DFT results

crystal & symmetry & method & volume per atom [Å^3/atom] & expt. \\
\hline
SrGeOSe2 & P212121 & PBEsol & 24.1 & - \\
Sc4RhPd2Ga & R-3m & PBEsol & 17.4 & - \\
tetragonal Ti$_{5}$RhPd$_{4}$ & P4/mmm & r²SCAN+D3(BJ) & 14.9 & - \\
orthorhombic Hf$_{3}$VN & Cmcm & SevenNet-0 (machine-learned potential) & 16.7 & - \\
orthorhombic K$_{2}$LiAlP$_{2}$ & Ibam & PBEsol & 22.5 & - \\
Y2CdMgAs2O2 & P-4m2 & r2SCAN & 18.6 & - \\
orthorhombic Hf$_{3}$Ti$_{2}$W & Cmmm & PET-MAD-S 1.6 (machine-learned potential) & 19.6 & - \\
monoclinic NiSiO$_{3}$ & C2/c & rigid-ion Morse (force field) & 11.0 & - \\
tetragonal Ta$_{5}$WSn$_{2}$ & P$\bar{4}$m2 & PBEsol & 17.9 & - \\
tetragonal Mn$_{2}$IrPtSn$_{2}$ & P$\bar{4}$m2 & PET-OMat-S (machine-learned potential) & 19.7 & - \\
Mg4ZrTiO8 & P-1 & MACE-MPA-0 (machine-learned potential) & 12.8 & - \\
rhombohedral TaIrCu$_{3}$Ni & R3m & HSE06 & 12.5 & - \\
monoclinic HfTi$_{3}$Ta$_{4}$Cr$_{4}$ & P2/m & r2SCAN & 15.7 & - \\
trigonal FeIr$_{2}$ & P$\bar{3}$m1 & r2SCAN & 13.6 & - \\
SnGe4SSe4 & R3m & r2SCAN & 24.2 & - \\
orthorhombic Ta$_{5}$Pd & Cmmm & optPBE-vdW & 17.8 & - \\
monoclinic Hg$_{2}$MgBe$_{2}$Se$_{3}$Te$_{2}$ & Cm & PET-OMat-S (machine-learned potential) & 26.3 & - \\
SrAs & P-6m2 & PBEsol & 29.9 & - \\
CdGa2SnO6 & C2/c & HSE06 & 13.8 & - \\
monoclinic NaPSe$_{3}$ & C2/m & HSE06 & 27.4 & - \\
triclinic RbLiH$_{2}$Br$_{3}$Cl & P1 & PBEsol & 25.6 & - \\
hexagonal NiPdGe & P$\bar{6}$2m & SOGGA & 13.1 & - \\
orthorhombic IrSbS & Pca2$_{1}$ & r2SCAN & 18.7 & volume = 18.23 Å³/atom (diffraction) \\
hexagonal Zr$_{6}$RuSi$_{2}$ & P$\bar{6}$2m & HSE06 & 19.5 & - \\